[HSE03] WMoTe₄, two-dimensional crystal, uniaxial strain εxx = +6%, x ∥ shortest lattice vector: E_vac − E_CBM = 3.98 eV
[PBE] InAlNSb [Pmm2]: bulk modulus B = 68 GPa
[LAK] RbNiF₃ [No. 221]: atomic volume = 13.6 Å^3/atom; vs expt.: RbNiF3 (P63/mmc): volume 14.09 Å³/atom (diffraction)
[GFN1-xTB (tight binding)] wurtzite AlAs [P63mc], +1.5% biaxial strain in the (0001) plane: E(ε) − E(0) = 4.095 meV/atom, direction-averaged in-plane stress σip (positive for tension) = 1.971 GPa
[GFN1-xTB (tight binding)] BAs [P-6m2]: bulk modulus B = 73 GPa; vs expt.: BAs (zinc blende, F-43m): bulk modulus 148 GPa
[LDA] Y2Mn2Se7 [Fd-3m] (remark: not the ground state): net magnetic moment μ = 0.57 μB per atom
[PBE] Fe3PtNi3 [R3m], +2.4% biaxial strain in the (0001) plane, other dimensions held: average distance from each atom to its closest neighbor = 2.527 Å, min. Ni–1NN distance = 2.492 Å, longest Ni bond length in the first coordination shell = 2.743 Å
[SevenNet-l3i5 (machine-learned potential)] NbRu₂Ag [No. 225]: E_f = 0.10 eV atom⁻¹
[rigid-ion Morse (force field)] ZrTiO4 [Cmmm], +0.8% biaxial strain in the (100) plane: E(ε) − E(0) = 2.163 meV/atom, direction-averaged in-plane stress σip (positive for tension) = 3.681 GPa
[LDA] Ga₂AsSb [No. 115] (remark: doubtful: the gap is so narrow that the bands may be crossed or inverted): calculated min. direct gap = 0.050 eV; vs expt.: GaAs0.5Sb0.5 (alloy, F-43m): band gap 0.81 eV
[GW (G0W0@PBE)] In₂AlP₃ [No. 119]: calculated min. direct gap = 1.954 eV
[PBE] TiTaGeSi3 [C2]: E_f = -0.44 eV atom⁻¹
[HSE06@PBE] AlGaPAs [No. 6]: calculated bandgap = 2.02 eV
[PBE0@PBE] Rb₂SnO₂ [No. 19], -1.5% biaxial strain parallel to (001): calculated min. direct gap = 3.861 eV
[HSE06] LaCuOSe [No. 129], lattice fixed to that of LaCuOS: calculated bandgap = 2.62 eV; vs expt.: unstrained LaCuOSe (tetragonal, P4/nmm): band gap 2.82 eV (direct)
[PBEsol] VMoGe₄ [No. 11], -3% uniaxial deformation along [100], cell otherwise fixed: electronic density of states near the Fermi level (within about 0.4 eV) = 0.422 states/eV per atom, E(ε) − E(0) = 12.95 meV/atom, uniaxial stress σ (positive in tension) = -9.148 GPa
[PET-MAD-S 1.6+D3(BJ) (machine-learned potential)] ZrSiC₂ [No. 160], +1.5% strain applied along the [0001] axis: atomic volume = 13.3 Å^3/atom
[SevenNet-0 (machine-learned potential)] WMoIrPt [No. 25] (remark: without LO-TO splitting): highest phonon wavenumber at q = 0 (without LO–TO splitting) = 158 cm⁻¹
[r2SCAN] Ca₅Ga₂As₆ [No. 55], (100) biaxial strain, ε∥ = +2.4%, ε⊥ = 0: E(ε) − E(0) = 11.08 meV/atom, direction-averaged in-plane stress σip (positive for tension) = 3.025 GPa
[MACE-MPA-0 (machine-learned potential)] TiMoN2 [R-3m]: second-order elastic constant C44 = 142.0 GPa, VRH Poisson's ratio = 0.320, longitudinal sound velocity vl (polycrystalline) = 7.731 km/s, vt (polycrystal) = 3.980 km/s, elastic Debye temperature θD = 617.8 K
[MACE-MPA-0 (machine-learned potential)] PbZnSSe [No. 160]: second-order elastic constant C11 = 51.60 GPa, second-order elastic constant C12 = 27.07 GPa, second-order elastic constant C13 = 22.03 GPa, second-order elastic constant C33 = 57.38 GPa, second-order elastic constant C44 = -7.94 GPa
[PET-MAD-S 1.6 (machine-learned potential)] HfTa2N3 [P-3m1]: E_f = -1.31 eV atom⁻¹
[r2SCAN] Cu₂SiP₂ [No. 47], at 20 gigapascals: atomic volume = 12.7 Å^3/atom
[PBE] SiGe [No. 166], -2% strain applied along the [11-20] axis (remark: without LO-TO splitting): highest phonon wavenumber at q = 0 (without LO–TO splitting) = 460 cm⁻¹; vs expt.: Si0.5Ge0.5 (diamond-type random alloy, Fd-3m): highest zone-centre phonon 490 cm⁻¹ (film, 300 K, Raman scattering)